Within GGA-PBEsol, In₃S₄ (Cmmm) is found to have an elastic Debye temperature of 306.3 K. Within GGA-PBEsol, Sc₂BiS (R-3m) is found to have an elastic Debye temperature of 294.8 K. Within GGA-PBEsol, Cs₂NiF₅ (P4/mmm) is found to have an elastic Debye temperature of 223.1 K. Zr₂Ta₂C₃ (C2/m) was studied in GGA-PBEsol, where its elastic Debye temperature equals 507.4 K. InAl₄As₄Sb (I-4m2) (lattice fixed to that of GaAl₄As₄Sb) was studied in r²SCAN, where its elastic Debye temperature equals 338.9 K. AgZnInSe₃ (Cm) was studied in r²SCAN, where its elastic Debye temperature equals 200.2 K. Ti₅Ir (Cmmm) was studied in PET-OMAD-S (machine-learned potential), where its elastic Debye temperature equals 296.3 K. ScSi (Pnma) was studied in GGA-PBEsol, where its elastic Debye temperature equals 605.7 K. Within GGA-PBEsol, TiFeCoGe (F-43m) is found to have an elastic Debye temperature of 457.9 K. Within GGA-PBEsol, CaYCo2Si (Imm2) is found to have an elastic Debye temperature of 341.9 K. Within r²SCAN, Mg₃Hg₂Se₂Te₃ (Imm2) is found to have an elastic Debye temperature of 171.4 K. Cd2Be3Te5 (I-4m2) was studied in GGA-PBEsol, where its elastic Debye temperature equals 235.6 K. IrCo₅Al₆ (Cmmm) was studied in GGA-PBEsol, where its elastic Debye temperature equals 572.9 K. Within r²SCAN, La₂HfSn₂ (Immm) is found to have an elastic Debye temperature of 243.0 K. KIrO₂ (P-3m1) was studied in GGA-PBEsol, where its elastic Debye temperature equals 349.2 K. Within PET-OMat-S (machine-learned potential), WFeB2 (Pnma) is found to have an elastic Debye temperature of 620.9 K. Within GGA-PBEsol, SrAgAs (P6₃/mmc) is found to have an elastic Debye temperature of 271.4 K. Experimentally, SrAgAs (P63/mmc) has a Debye temperature of 220 K (single crystal, calorimetric, low-temperature Cp/T fit with T^3 and T^5 terms). Within GGA-PBEsol, KNa₂P (Pmmn) is found to have an elastic Debye temperature of 270.6 K. Within r²SCAN+D3(BJ), CaS₂ (Pna2₁) is found to have an elastic Debye temperature of 351.2 K. Sr4Hg3Ga (Pmm2) was studied in HSE06, where its elastic Debye temperature equals 142.7 K. Within HSE06, TaWIrCo5 (Amm2) is found to have an elastic Debye temperature of 481.2 K. Within r²SCAN, Pd₂InPb₃ (Fmm2) is found to have an elastic Debye temperature of 171.7 K. Within r²SCAN, LaSH (P-6m2) is found to have an elastic Debye temperature of 401.3 K. Li₂HgSiSe₄ (I-42m) was studied in GGA-PBEsol, where its elastic Debye temperature equals 197.2 K.